First-principles data

As measured, VSe (P63/mmc) has a volume of 16.59 Å³/atom (diffraction). Calculations on hexagonal vanadium monoselenide (VSe) (space group P6₃/mmc) with SevenNet-l3i5 (machine-learned potential) yield an atomic volume of 17.8 Å3/atom.
Calculations on tetragonal Si₂GeC (space group P4̄m2) with GFN1-xTB (tight binding) yield an atomic volume of 16.3 Å3/atom.
Calculations on tetragonal Ti₂AgZn (space group P4/mmm) with DFT (PBEsol) yield an atomic volume of 15.6 Å3/atom.
Calculations on orthorhombic chromium sulfide bromide (CrSBr) (space group Pmmn) with r²SCAN+rVV10 yield an atomic volume of 22.2 Å3/atom.
With DFT (PBEsol), we obtain for orthorhombic YSc₂N₃ (space group Immm) an atomic volume of 12.3 Å3/atom.
Calculations on monoclinic Si₇C (space group Cm) with GFN1-xTB (tight binding) yield an atomic volume of 19.5 Å3/atom.
With PET-OMat-S (machine-learned potential), we obtain for cubic LiTi₂S₄ (space group Fd3̄m) an atomic volume of 18.7 Å3/atom.
Experiment gives AgCuO2 (R-3m) a volume of 12.39 Å³/atom (diffraction). Calculations on monoclinic AgCuO₂ (space group C2/m) with DFT (PBE) yield an atomic volume of 13.1 Å3/atom.